When Zr6MnNi (I4/mmm, No. 139) is calculated with optPBE-vdW (remark: doubtful: it includes the strain energy of another functional's geometry), the energy of formation is -0.12 eV/atom.
When LiCd2GaTe4 (I-42m) is calculated with MACE-MPA-0+D3(BJ) (machine-learned potential), the energy of formation is -0.47 eV/atom.
We ran PBEsol on Lu3Co2Zn (P4/mmm, No. 123) and found that its energy of formation is -0.27 eV/atom.
We ran PBEsol on Hg2CaGe (Fm-3m, No. 225) and found that its energy of formation is -0.34 eV/atom.
We ran HSE06 on In2Al4P3Sb3 (P3m1) (remark: doubtful: it includes the strain energy of another functional's geometry) and found that its energy of formation is -0.34 eV/atom.
When ScHfZr6 (P-6m2, No. 187) is calculated with PBEsol, the energy of formation is -0.02 eV/atom.
When ordered Hg0.5Zn0.5Te (P6_3mc, No. 186) is calculated with PBEsol, the energy of formation is -0.25 eV/atom.
When Au2CuIn (P4/mmm, No. 123) is calculated with r2SCAN, the energy of formation is -0.10 eV/atom.
When IrGe (P2_13, No. 198) is calculated with MACE-MPA-0 (machine-learned potential), the energy of formation is -0.16 eV/atom. In experiments on IrGe (Pnma), the formation enthalpy is -66.2 kJ/mol (by direct synthesis calorimetry).
When MgTiO3 (P4mm, No. 99) is calculated with vdW-DF2, the energy of formation is -3.13 eV/atom. As measured, MgTiO3 (R-3) has a formation enthalpy of -1572 kJ/mol, or -3.258 eV/atom (powder, 298 K, quoted from thermochemical tables).
When In5NSb4 (Cmmm, No. 65) is calculated with PET-OMAD-S (machine-learned potential), the energy of formation is 0.22 eV/atom.
We ran LDA on BiSbO4 (Cmmm, No. 65) (remark: doubtful: it includes the strain energy of another functional's geometry) and found that its energy of formation is -1.56 eV/atom.
We ran SCAN on cubic NiP2 and found that its energy of formation is -0.43 eV/atom. In experiments on NiP2 (C2/c), the formation enthalpy is -129.3 kJ/mol (298 K, relative to white phosphorus).
When TiTaMn4 (F-43m, No. 216) is calculated with WC (remark: doubtful: it includes the strain energy of another functional's geometry), the energy of formation is -0.25 eV/atom.
We ran MACE-MPA-0 (machine-learned potential) on WNb2S4Se2 (P3m1, No. 156) (remark: doubtful: it includes the strain energy of another functional's geometry) and found that its energy of formation is -0.86 eV/atom.
When Pd6AlSb (Cmmm, No. 65) is calculated with PBEsol (remark: doubtful: it relaxed to a cell whose proportions differ from the given one's by over 8%), the energy of formation is -0.54 eV/atom.
When U2Cu4Bi5 (I4/mmm) is calculated with PET-OMat-S (machine-learned potential) (remark: not the ground state), the energy of formation is 0.13 eV/atom.
We ran r2SCAN on Sc5Si4 (C2/m) and found that its energy of formation is -0.81 eV/atom.
When SnTe2 (P2_1/c, No. 14) is calculated with r2SCAN+D3(BJ), the energy of formation is -0.13 eV/atom.
We ran r2SCAN on CoPt3Ni3 (Imm2, No. 44) (remark: doubtful: it includes the strain energy of another functional's geometry) and found that its energy of formation is -0.08 eV/atom.
We ran HSE06 on Cd4Sb2Te (I4/mmm, No. 139) and found that its energy of formation is 0.21 eV/atom.
When Pu2Rh2In (P4/mbm, No. 127) is calculated with PBEsol, the energy of formation is -0.59 eV/atom.
We ran HSE06 on InAl3PAs3 (Pmm2, No. 25) and found that its energy of formation is -0.57 eV/atom.
We ran PET-OMat-S (machine-learned potential) on V3Mo5 (P4/mmm, No. 123) and found that its energy of formation is -0.12 eV/atom.
When ZrVNi2Si4 (P4mm, No. 99) is calculated with PET-OMat-S (machine-learned potential), the energy of formation is -0.55 eV/atom.
We ran MACE-MPA-0 (machine-learned potential) on AlAuB4 (P6/mmm) and found that its energy of formation is 0.28 eV/atom.
We ran HSE06 on NbHf2Se2Te4 (P3m1) (remark: doubtful: it includes the strain energy of another functional's geometry) and found that its energy of formation is -0.81 eV/atom.
When SnMoS4 (I4_1md, No. 109) is calculated with r2SCAN, the energy of formation is -0.42 eV/atom.
When LaPt2Si2 (I4/mmm, No. 139) is calculated with MACE-MPA-0 (machine-learned potential), the energy of formation is -1.04 eV/atom.
We ran PBEsol on La2Pd2Cd (P4/mbm, No. 127) and found that its energy of formation is -0.73 eV/atom.
When C6H14N4O4Te2 (P-1, No. 2) is calculated with r2SCAN+D3(BJ), the energy of formation is -0.36 eV/atom.
When SnZnO2 (P4mm, No. 99) is calculated with LDA (remark: doubtful: it includes the strain energy of another functional's geometry), the energy of formation is -1.38 eV/atom.